First-principles data

According to PET-OMAD-S (machine-learned potential), In3Al2N4Sb (space group Cm) (remark: without LO-TO splitting) has a highest optical phonon frequency at Γ of 673 1/cm.
According to GFN1-xTB (tight binding), monoclinic Ti7ZrN4 (space group Cm) (remark: doubtful: it relaxed to a cell whose proportions differ from the given one's by over 8%; without LO-TO splitting) has a highest optical phonon frequency at Γ of 418 1/cm.
When unstrained Ge (diamond, Fd-3m) is measured, the highest zone-centre phonon is 300.7 cm⁻¹ (single crystal, 298 K, Raman scattering). According to Tersoff (force field), 4H-germanium (space group P6_3/mmc) (-2.4% (0001) biaxial strain) (remark: without LO-TO splitting) has a highest optical phonon frequency at Γ of 351 1/cm.
In the lab, SnO2 (P42/mnm) shows a highest zone-centre phonon of 781 cm⁻¹ (Raman). According to SCAN, tetragonal rutile tin(IV) oxide (remark: without LO-TO splitting) has a highest optical phonon frequency at Γ of 778 1/cm.